Simulation summary

Calculations on InAl5P2As4 in P3m1 with MS1 yield a hole conductivity effective mass (directional harmonic mean) of 0.289 mₑ.

Calculations on CSe2 in Cmce (at 0.5 GPa) with HSE06+D3 yield a calculated minimum direct band gap of 2.934 eV.

Calculations on ScHfTaO₆ in P3̄1c, no. 163 (under biaxial strain of -0.75% in the (0001) plane) with DFT-HSE06 yield a length of lattice vector a of 5.218 Å, a length of lattice vector c of 9.134 Å, a theoretical density of 7.715 g/cm³, an avg. NN distance r_NN of 2.011 Å, a shortest Ta–neighbor distance in the first coordination shell of 1.982 Å and a maximum first-shell Ta–neighbour separation r_max of 1.982 Å.

With WC, we obtain for In₃Al₂N₃Sb₂ in Imm2, no. 44 (remark: doubtful: it includes the strain energy of another functional's geometry) a formation energy of -0.12 eV atom⁻¹.

Calculations on C₆H₃F₃ in C2/c, no. 15 (under an applied pressure of 6 GPa) with r2SCAN+D4 yield an effective mass of electrons of 2.94 mₑ.

With r2SCAN+D3(BJ), we obtain for C7H5P in Pc (+1% uniaxial strain along [010]) an effective mass of electrons of 2.11 mₑ.

Calculations on Ti5CrMn6 in Immm (+3% uniaxial strain along [010]) with LDA (VWN) yield a DOS within ~0.4 eV of E_F of 0.991 states/eV per atom.

Calculations on Cs₂InCl₅ in P4/mmm, no. 123 (uniaxially strained by -1% along [100]) with DFT-HSE06 yield a volume of 37.0 Å3/atom.

Calculations on In5N3As2 in R3m (on the lattice of In5N3P2) with DFT-HSE06 yield a calculated energy band gap of 0.00 eV.

With PBEsol+DMFT, we obtain for NbPt₃ in P2₁/m, no. 11 (under biaxial strain of -1.2% in the (010) plane) a calculated energy band gap of 0.00 eV.

Calculations on W2TiS5Te in Cm with rev-vdW-DF2 yield a volume of 19.7 Å3/atom.

Calculations on PbTi2GeO6 in Fm-3m (at 8 GPa) with evGW@r2SCAN yield a calculated minimum direct band gap of 3.493 eV.

With DFT-HSE06, we obtain for chalcopyrite CuAlS2 in I-42d (+6.75% shear strain between [100] and [001]) a calculated energy band gap of 3.07 eV. Experimentally, unstrained CuAlS2 (chalcopyrite, I-42d) has a band gap of 3.5 eV (298 K).

With DFT-r2SCAN, we obtain for Cs₂InBiBr₆ in Fm3̄m, no. 225 (under biaxial strain of -1% in the (001) plane) a calculated energy band gap of 0.65 eV.

Calculations on MgHg3S2Se2 in Fmm2 with TASK yield a calculated energy band gap of 1.27 eV.

With r2SCAN+D3(BJ), we obtain for TiSOCl₆ in P1̄, no. 2 (under an applied pressure of 2 GPa) an effective mass of electrons of 2.22 mₑ.

With DFT-r2SCAN, we obtain for ordered Sr₀.₂₅Ca₀.₇₅Po in Pm3̄m, no. 221 (under biaxial strain of +1.5% in the (110) plane) a hole conductivity effective mass (directional harmonic mean) of 0.281 mₑ, an optical transition energy (median) of 4.752 eV, an E_strained − E_unstrained of 3.192 meV per atom and an average in-plane stress (tensile positive) of 0.983 GPa.

Calculations on WRu₈ in I4/mmm, no. 139 with DFT-HSE06 yield an incompressibility of 353 GPa.

Calculations on CH₃N₃O₂S in P1̄, no. 2 (uniaxially strained by +2% along [001]) with r2SCAN+D3(BJ) yield a volume of 11.1 Å3/atom. Measurements on unstrained CH3N3O2S (P-1) find a volume of 11.45 Å³/atom (120 K, diffraction).

With DFT-r2SCAN, we obtain for MgIrRuCoC in Pmmm, no. 47 a formation energy of -0.02 eV atom⁻¹.

With revPBE0, we obtain for PbCO₃ in Pmmn, no. 59 (under an applied pressure of 8 GPa) a calculated minimum direct band gap of 6.250 eV. Measurements on PbCO3 (Pnma) at ambient pressure find a band gap of 4.4 eV.

With DFT-PBEsol, we obtain for GaAl3N3As in P3m1 a DOS within ~0.2 eV of E_F of 0.152 states/eV per atom.

Calculations on RbCaSbBr₆ in P3̄1m, no. 162 with DFT-HSE06 yield an energy relative to the ordered P312 structure of 70.27 meV per atom.

Calculations on YScAu₂Si₂ in P3m1, no. 156 with DFT-HSE06 (remark: doubtful: the average over energy may be far from the value at the Fermi level itself, and can even change the other way) yield a DOS within ~0.2 eV of E_F of 0.351 states/eV per atom.